double perovskite Ba2YOsO6 by r2SCAN (remark: not the ground state) -> volume 15 Å³/atom
MnCuGa (P-62m, no. 189), (10-10) face, 20.1 Å film by mBEEF -> magnetic moment 1.3 μB/atom
BaYAgSSe2 (Cmcm), P substituting for Se, 1 in 12 by r2SCAN -> lattice constant a 4.232 Å, lattice constant b 14.02 Å, lattice constant c 10.51 Å, mean distance from the doped site to its 3 nearest neighbours 2.692 Å, change in volume per atom -0.483 %
HgZn3O4 (Pmn21, no. 31) by HISS (remark: doubtful) -> theoretical widest gap near the Fermi level 2.008 eV
AgCuHgSiS4 (I-4) by r2SCAN+D3(BJ)-ATM -> formation energy -0.5 eV/atom
MnCo2Sn (Fm-3m, no. 225), Ga_{Co}, 25% Ga by PBEsol+DMFT -> largest lasting moment of a d shell in the paramagnet 3.396 μB, largest instantaneous moment of a d shell 3.565 μB
Sr2In2Al (C2/m, no. 12), neutral Al_{i}, 30-atom cell, from the pure elements by SOGGA11 (remark: doubtful: it includes the strain energy of another functional's geometry) -> formation energy 1.3 eV
plutonium oxybromide (P4/nmm, no. 129), (100) face, 6.1 Å film by optPBE-vdW (remark: doubtful) -> density of states within about 0.2 eV of the Fermi level 1.593 states/eV per atom, spin polarisation near the Fermi level 100 %
CrMn2InN (Cmmm, no. 65), neutral Mn_{N}, 30-atom cell, from the pure elements by SevenNet-0 (machine-learned potential) -> formation energy 2.7 eV
Na2Te3Mo3O16 (C2, no. 5), neutral v_{O} (site 6 of 8), 24-atom cell by r2SCAN -> mean outward shift of the defect site's first shell of neighbours 0.318 Å, largest shift of a host atom 1.046 Å
SnS (I4/m), (100) surface, 16.6 Å film by WC -> ionization potential 5.1 eV [experiment: SnS (Pnma): ionisation energy 4.71 eV (single crystal, (100) face, XPS valence band edge and secondary electron cutoff)]
zinc germanium nitride (R3m, no. 160), (11-20) face, 4.8 Å film by PBEsol -> surface energy 1.5 J/m2
Ti6TaCo5 (Immm, no. 71), (001) face, 18.9 Å film by PBEsol -> work function 4.3 eV
Ta5Nb2C7 (R-3m, no. 166), Cl_{C} (site 3 of 4), 14.3% Cl by HSE06 -> density of states within about 0.4 eV of the Fermi level 0.236 states/eV per atom
TaMo4N5 (Amm2), neutral N vacancy (site 2 of 5), 50-atom cell, from the pure elements by PBEsol -> formation energy 0.5 eV
TiSi6C7 (Imm2, no. 44), Ge_{C} (site 4 of 4), 7.14% Ge by HISS -> theoretical widest gap near the Fermi level 0.849 eV, theoretical gap between filled and empty levels 0.849 eV
CsRbCd2P2 (P-3m1, no. 164), Sb_{P}, 1 in 8 by DD-RSH-CAM -> theoretical widest gap near the Fermi level 0.843 eV, theoretical gap between filled and empty levels 0.843 eV
La2Pd3IrSn4 (P-4m2, no. 115), neutral v_{La}, 30-atom cell by r2SCAN -> density of states within about 0.4 eV of the Fermi level 0.537 states/eV per atom
In5Al3Sb8 (Amm2, no. 38) by LDA -> theoretical widest gap near the Fermi level 0.356 eV, theoretical gap between filled and empty levels 0.356 eV
VNbO4 (C2/c, no. 15) by LAK (remark: doubtful) -> theoretical widest gap near the Fermi level 1.522 eV
Li3SrTa4O12 (Im-3, no. 204), Au_{Li}, 1 in 6 by r2SCAN-L -> density of states within about 0.4 eV of the Fermi level 0.148 states/eV per atom
CuP2BiSe6 (R-3, no. 148), two-dimensional crystal, 2 layers by r2SCAN+rVV10 -> theoretical smallest direct gap 1.774 eV [experiment: bulk CuP2BiSe6 (P-31c): band gap 1.2 eV (powder, 295 K, diffuse reflectance)]
NbWCr2 (P4/mmm, no. 123), Hf_{W}, 1 in 8 by HSE06 -> substitution energy 0.9 eV
HNiOF (R3m, no. 160), neutral v_{O}, 28-atom cell, from the pure elements by r2SCAN -> formation energy 4.0 eV